Simulation summary

Formula; Space group; Case; observed; Theory; Result
Mg3NSb; #221; -0.8% biaxial strain in the (001) plane; Mg3NSb (Pm-3m): smallest direct gap 1.3 eV (film, 295 K, optical absorption onset); r²SCAN; computed min. direct gap 1.225 eV
YCa2SbO6; #146; -; -; AM05; computed E_gap 3.9 eV